Calculated properties

Crystal & Symmetry & System & expt. & Theory & Remark & Result \\
\hline
Cs$_{2}$SeI$_{4}$ & I4/mmm & -1.5% biaxial strain in the (001) plane & - & DD-RSH-CAM & - & calculated min. direct gap 3.578 eV \\
AlIn$_{3}$ScN$_{5}$ & R3m & +1% uniaxial strain along [1-100] & - & HSE & - & lowest optical phonon frequency at Γ (imaginary shown as negative) 57.30 cm-1 \\
AlAuSr$_{2}$ & R3m & - & - & r²SCAN+rVV10 & - & calculated energy gap 0.00 eV \\
Al$_{2}$GeS & I$\bar{4}$2d & - & - & HSE & - & lowest optical phonon frequency at Γ (imaginary shown as negative) 101.0 cm-1 \\
Sn$_{2}$TeSe$_{2}$S$_{4}$ & C2 & - & - & MS0 & doubtful: it includes the strain energy of another functional's geometry & ΔH$_{f}$ -0.23 eV/atom \\
AuMoNb$_{2}$ & Fm$\bar{3}$m & - & - & MS2 & - & average volume per atom 17.1 Å^3/atom \\
CaMg2Se3 & Immm & - & - & r²SCAN & - & lowest optical phonon frequency at Γ (imaginary shown as negative) 84.96 cm-1; isotropic average of the lattice thermal conductivity tensor at 300 K 2.997 W m-1 K-1; orientation-averaged phonon thermal conductivity at 300 K for isotopically pure material 3.042 W m-1 K-1 \\
RhIrP$_{2}$S$_{2}$ & P2$_{1}$ & - & - & HSE & - & average distance d$_{avg}$ from Ir to the 6 nearest atoms 2.364 angstrom; average distance d$_{avg}$ from Rh to the 6 nearest atoms 2.366 angstrom \\
ordered Mg$_{0.5}$Cd$_{0.5}$Te & P$\bar{4}$m2 & +1.5% biaxial strain in the (001) plane & - & PBEsol0 & - & calculated energy gap 2.73 eV \\
Cr3MnSn2 & P4mm & - & - & GGA-PBEsol & - & lowest optical phonon frequency at Γ (imaginary shown as negative) 99.41 cm-1 \\
rhombohedral Bi$_{2}$Te$_{3}$ & R$\bar{3}$m & at 4.5 GPa & Bi2Te3 (R-3m) at ambient pressure: smallest direct gap = 0.18 eV & HSE06+D3(BJ) & - & calculated min. direct gap 0.579 eV \\
TiHfCSb & P6$_{3}$mc & - & - & PET-OMat-S (machine-learned potential) & - & G$_{VRH}$ 76.08 GPa; isotropic Young's modulus in the Voigt–Reuss–Hill (VRH) scheme 192.5 GPa; elastic stiffness coefficient c$_{11}$ 219.4 GPa; elastic stiffness coefficient c$_{12}$ 94.77 GPa; elastic stiffness coefficient c$_{13}$ 94.74 GPa; elastic stiffness coefficient c$_{33}$ 223.8 GPa \\
BaMg7O8 & P-6m2 & - & - & GGA-PBEsol & - & harmonic average of the effective mass of holes over crystal directions 1.297 m_e; ω$_{max}$(Γ) of the simulation cell 648.2 cm-1 \\
ZnCdMg$_{2}$O$_{4}$ & Amm2 & - & - & r²SCAN+rVV10 & - & conduction-band effective mass 0.27 m_e \\
Bi$_{2}$Se$_{3}$ & P$\bar{4}$2$_{1}$c & - & Bi2Se3 (tetradymite, R-3m): band gap = 0.27 eV (298 K) & HSE & - & calculated energy gap 1.44 eV \\
AlZn$_{2}$AgSO$_{3}$ & Cm & - & - & r²SCAN & - & density 5.192 g/cm3; mean nearest-neighbour distance 1.952 angstrom; lattice constant a 7.035 angstrom; unit cell dimension b 7.215 angstrom; c 5.385 angstrom; interaxial angle β in the conventional cell 126.0 ° \\
SnZnGa$_{2}$N$_{4}$ & Pm & - & - & GGA-PBEsol & doubtful: the gap is so narrow that the bands may be inverted & conduction-band effective mass 0.07 m_e \\
Ti$_{2}$HfHg$_{3}$N$_{6}$ & C2/m & - & - & mBEEF & - & harmonic average of the effective mass of holes over crystal directions 0.456 m_e \\
Sr₂Ca₄TeSeS₄ & C2 & - & - & rev-vdW-DF2 & doubtful: it includes the strain energy of another functional's geometry & enthalpy of mixing ΔH$_{mix}$ from the C2 end members Sr$_{2}$Ca$_{4}$TeSe$_{5}$ and Sr$_{2}$Ca$_{4}$TeS$_{5}$ 3.909 meV per atom \\
RhIrFeW & I$\bar{4}$m2 & - & - & PBEsol+DMFT & - & largest long-lived d-shell local moment in the paramagnetic state 1.951 Bohr magnetons; highest instantaneous on-site magnetic moment of the d electrons 2.437 Bohr magnetons \\
AlIn$_{3}$N$_{3}$Sb & R3m & - & - & HSE & - & average DOS within approximately ±0.2 eV of the Fermi level 0.123 states/eV per atom \\
vacancy-ordered double perovskite PbCs$_{2}$Cl$_{6}$ & - & - & volume = 31.39 Å³/atom (diffraction) & PET-MAD-S 1.6 (machine-learned potential) & - & average volume per atom 32.5 Å^3/atom \\
Ga$_{2}$CuAuTe$_{4}$ & I$\bar{4}$2m & - & - & WC & - & G$_{VRH}$ 20.94 GPa; isotropic Young's modulus in the Voigt–Reuss–Hill (VRH) scheme 55.85 GPa; elastic stiffness coefficient c$_{11}$ 74.17 GPa; elastic stiffness coefficient c$_{12}$ 45.87 GPa; elastic stiffness coefficient c$_{13}$ 47.49 GPa; elastic stiffness coefficient c$_{33}$ 72.88 GPa \\
VAs$_{2}$ & C2/m & - & c = 7.481 Å (X-ray diffraction on a single crystal, on the paper's own axes) & r²SCAN & - & density 6.938 g/cm3; mean nearest-neighbour distance 2.525 angstrom; lattice constant a 9.039 angstrom; unit cell dimension b 3.283 angstrom; c 7.476 angstrom; interaxial angle β in the conventional cell 119.9 ° \\
Cd$_{2}$SiO$_{4}$ & I$\bar{4}$2d & - & - & MACE-MPA-0 (machine-learned potential) & - & ΔH$_{f}$ -1.96 eV/atom \\
K$_{5}$H$_{4}$F & C2/m & - & - & GGA-PBEsol & - & lowest optical phonon frequency at Γ (imaginary shown as negative) 76.84 cm-1 \\
ZnCaK$_{2}$STe$_{2}$ & Cm & - & - & LDA & - & calculated energy gap 2.00 eV \\
Li2CdIn & F-43m & - & - & SevenNet-l3i5 (machine-learned potential) & - & ΔH$_{f}$ -0.30 eV/atom \\
Ag$_{2}$PdLiZr$_{8}$ & I4/mmm & - & - & WC & doubtful: it includes the strain energy of another functional's geometry & enthalpy of mixing ΔH$_{mix}$ from the P4/mmm end members Zr$_{4}$PdAg and Zr$_{4}$LiAg -11.82 meV per atom \\
Ni$_{4}$PtZr & F$\bar{4}$3m & - & - & MACE-MPA-0 (machine-learned potential) & - & lowest optical phonon frequency at Γ (imaginary shown as negative) 101.9 cm-1 \\
Co$_{3}$Ru$_{3}$MoTi & P4mm & - & - & PET-OMat-S (machine-learned potential) & - & lowest optical phonon frequency at Γ (imaginary shown as negative) 123.4 cm-1 \\
anatase TiO2 & I41/amd & +1.6% uniaxial strain along [001], other dimensions held & unstrained TiO2 (anatase, I41/amd): band gap = 3.2 eV (bulk value) & DD-RSH-CAM & - & calculated energy gap 4.68 eV \\